Simulation summary

Task: estimate the r²SCAN+D3(BJ) result for rhombohedral YClAt₂ (R3m).
Answer: atomic volume 36.3 Å³ per atom

Task: estimate the GGA-PBEsol result for rhombohedral Ag₃CuBr₈ (R-3m).
Answer: atomic volume 24.3 Å³ per atom

Q: What does r²SCAN+D3(BJ) give for triclinic C₁₈H₁₀Cl₂ (P-1) (at 2 GPa)?
A: The atomic volume is 9.3 Å³ per atom.
As measured, C18H10Cl2 (P-1) at ambient pressure has a volume of 10.80 Å³/atom (293 K, diffraction).

Q: What does PET-OMat-S (machine-learned potential) give for monoclinic V₂Mn₂C₃ (C2/m)?
A: The atomic volume is 9.8 Å³ per atom.

Task: estimate the MACE-MPA-0 (machine-learned potential) result for tetragonal CoRu₂Ni₃Si₆ (P4mm).
Answer: atomic volume 12.2 Å³ per atom

Task: estimate the MACE-MPA-0 (machine-learned potential) result for tetragonal ZnGaAlS₄ (I-4).
Answer: atomic volume 21.6 Å³ per atom

Task: estimate the SOGGA result for LaCoO3 (Imma) (at 6 GPa).
Answer: atomic volume 10.5 Å³ per atom
Measurements on LaCoO3 (Pm-3m) at ambient pressure find a volume of 11.15 Å³/atom (diffraction).

Task: estimate the r²SCAN+D3(BJ)-ATM result for triclinic C₈H₆F₃NO (P-1) (at 3 GPa).
Answer: atomic volume 8.4 Å³ per atom
Experimentally, C8H6F3NO (P-1) at ambient pressure has a volume of 10.30 Å³/atom (150 K, diffraction).

Q: What does r²SCAN give for L12 Cu₃Al (Pm-3m)?
A: The atomic volume is 12.1 Å³ per atom.

Task: estimate the r²SCAN+D3(BJ) result for monoclinic Ta₂Pt₂S₆TeSe (Cm).
Answer: atomic volume 20.4 Å³ per atom

Task: estimate the r²SCAN result for 3R-CuCNS (-3% biaxial strain in the (10-10) plane).
Answer: atomic volume 16.6 Å³ per atom
In experiments on unstrained CuCNS (Pbca), the volume is 16.53 Å³/atom (diffraction).

Q: What does GGA-PBEsol give for orthorhombic IrCu₄Al₇ (Cmm2) (at 16 GPa)?
A: The atomic volume is 12.8 Å³ per atom.

Task: estimate the r²SCAN+rVV10 result for rhombohedral BeHg₂Zn₂Se₅ (R3m).
Answer: atomic volume 23.8 Å³ per atom

Q: What does MACE-MPA-0 (machine-learned potential) give for LiO (F-43m)?
A: The atomic volume is 11.0 Å³ per atom.
Experiment gives LiO (P63/mmc) a volume of 8.37 Å³/atom (diffraction).

Task: estimate the rVV10 result for triclinic C₄H₈N₃O₄As (P1).
Answer: atomic volume 9.7 Å³ per atom

Q: What does r²SCAN give for rhombohedral Fe₆C₃N₂ (R-3m) (remark: doubtful: a missing or small moment may come from starting with too little spin, or none)?
A: The atomic volume is 9.0 Å³ per atom.

Task: estimate the r²SCAN result for hexagonal W₃Co₂Al₃ (P-62m) (-2.4% biaxial strain in the (11-20) plane).
Answer: atomic volume 14.1 Å³ per atom

Q: What does r²SCAN give for monoclinic YScAlIn₃Te₆ (C2) (C2 order with 40% unlike pairs)?
A: The atomic volume is 31.5 Å³ per atom.

Q: What does PET-MAD-S 1.6+D3(BJ) (machine-learned potential) give for trigonal AlGaN₂ (P3m1) (P3m1 order with 25% unlike pairs)?
A: The atomic volume is 10.8 Å³ per atom.

Task: estimate the SevenNet-l3i5 (machine-learned potential) result for Fe8Ag (I4/mmm).
Answer: atomic volume 12.0 Å³ per atom

Task: estimate the OFR2 result for monoclinic Pb₂BiNbO₆ (C2/m).
Answer: atomic volume 14.9 Å³ per atom

Q: What does r²SCAN give for trigonal RbMgCrCl₆ (P312) (spins alternating (10-10) planes)?
A: The atomic volume is 28.2 Å³ per atom.

Task: estimate the PET-MAD-S 1.6 (machine-learned potential) result for rhombohedral K₅HF₄ (R-3m).
Answer: atomic volume 19.4 Å³ per atom

Task: estimate the SevenNet-0 (machine-learned potential) result for YZrNO2 (I212121) (at 8 GPa).
Answer: atomic volume 13.1 Å³ per atom